{"formula": "Be2Sn2P3As", "sg": "C2", "case": "-1.2% biaxial strain in the (001) plane", "xc": "SevenNet-0+D3(BJ) (machine-learned potential)", "V/N [A^3/atom]": 19.7}
{"formula": "Au2SbSn", "sg": "R-3m", "case": "+1.5% biaxial strain in (11-20), no Poisson relaxation", "xc": "PET-OMat-S (machine-learned potential)", "lowest optical phonon frequency at Γ (imaginary shown as negative) [1/cm]": 56.11}
{"formula": "Bi2Pb3Se6", "sg": "R-3m", "xc": "DD-r2SCANH+SOC", "computed minimum vertical band gap [eV]": 0.336}
{"formula": "CdMgTe3Zn", "sg": "R3m", "xc": "LDA", "lowest optical phonon frequency at Γ (imaginary shown as negative) [1/cm]": 27.34}
{"formula": "MnRu3V2", "sg": "P4/mmm", "xc": "AM05", "remark": "not the ground state", "net spin moment [Bohr magnetons per atom]": 0.72}
{"formula": "ZnCrF6", "sg": "R-3", "case": "+2.4% uniaxial strain along [0001], other dimensions held", "xc": "PBEsol", "net spin moment [Bohr magnetons per atom]": 0.25}
{"formula": "CsSnS3", "sg": "P-1", "xc": "rev-vdW-DF2", "remark": "doubtful: it includes the strain energy of another functional's geometry", "heat of formation [eV atom⁻¹]": -0.84}
{"formula": "BSe", "sg": "Fmm2", "xc": "HSE06+BSE", "binding energy E_bind of the lowest momentum-direct exciton [eV]": 0.307, "first bright exciton energy EX [eV]": 3.661, "index of refraction at 589 nm (excitons included)": 2.770}
{"formula": "BaBe2Sb2", "sg": "I4/mmm", "xc": "r²SCAN", "volumetric mass density [g/cm³]": 5.396, "mean NN distance [Å]": 2.755, "a-axis lattice constant [Å]": 4.146, "c [Å]": 14.28, "mean distance between the antimony site and the 4 closest atoms [Å]": 2.542}
{"formula": "Rb2NaMgF6", "sg": "Fm-3m", "xc": "LAK", "remark": "doubtful: it includes the strain energy of another functional's geometry", "heat of formation [eV atom⁻¹]": -3.04}
{"formula": "AsGe", "sg": "I4mm", "xc": "r2SCAN+rVV10", "V/N [A^3/atom]": 20.1}
{"formula": "Ag3Al2Cd3", "sg": "P-62m", "xc": "HSE06", "remark": "doubtful: it includes the strain energy of another functional's geometry", "heat of formation [eV atom⁻¹]": 0.07}
{"formula": "Ag3AlGa2O6", "sg": "C2/m", "xc": "PBEsol", "remark": "without LO-TO splitting", "highest phonon wavenumber at q = 0 (without LO–TO splitting) [1/cm]": 666}
{"formula": "ordered Cd0.25Hg0.25Zn0.5S", "sg": "R3m", "case": "-3% [11-20] uniaxial strain", "xc": "PBEsol", "remark": "without LO-TO splitting", "highest phonon wavenumber at q = 0 (without LO–TO splitting) [1/cm]": 334}
{"formula": "B2NP", "sg": "I-42d", "case": "under uniaxial strain of +2% in the [100] direction, other dimensions fixed", "xc": "r2SCAN-L", "strain-induced change in total energy [meV atom⁻¹]": 4.955, "σ (uniaxial, tension positive) [GPa]": 9.592}
{"formula": "AsCsN2", "sg": "Fd-3m", "xc": "r²SCAN", "lowest optical phonon frequency at Γ (imaginary shown as negative) [1/cm]": -221.2}
{"formula": "SSe4SnTeW2", "sg": "Cm", "xc": "rVV10", "density of states within about 0.4 eV of the Fermi energy [states/eV per atom]": 0.357}
{"formula": "Co3Cu2NiSn2", "sg": "Fmmm", "xc": "PBEsol", "computed VBM–CBM gap [eV]": 0.00}
{"formula": "NbRu2Pt", "sg": "P4/mmm", "xc": "HSE06", "bulk elastic modulus [GPa]": 306}
{"formula": "AlNbRhRu", "sg": "P4mm", "xc": "OFR2", "density of states within about 0.2 eV of the Fermi energy [states/eV per atom]": 0.633, "average Fermi velocity [10⁵ m/s]": 4.131}
{"formula": "AlB2-type B2Y", "sg": "P6/mmm", "xc": "PBEsol", "density of states within about 0.4 eV of the Fermi energy [states/eV per atom]": 0.351, "direction-averaged Drude plasma frequency [eV]": 5.272, "Drude plasma frequency for light polarized in the basal plane [eV]": 5.487, "c-axis unscreened plasma energy [eV]": 4.813, "mean ρ0 × λ over crystal directions [10⁻¹⁶ Ω m²]": 11.24, "ρ0λ within the basal plane [10⁻¹⁶ Ω m²]": 10.19}
{"formula": "HfSe4Si", "sg": "I41/amd", "xc": "HSE06", "heat of formation [eV atom⁻¹]": -0.84}
{"formula": "SrTe", "sg": "P63/mmc", "case": "at 1.5 GPa", "expt.": "SrTe (Fm-3m) at ambient pressure: smallest direct gap = 3.6 eV (optical spectroscopy)", "xc": "DD-r2SCANH", "computed minimum vertical band gap [eV]": 3.420}
{"formula": "IrSi2Ti2", "sg": "Immm", "xc": "AM05", "heat of formation [eV atom⁻¹]": -0.89}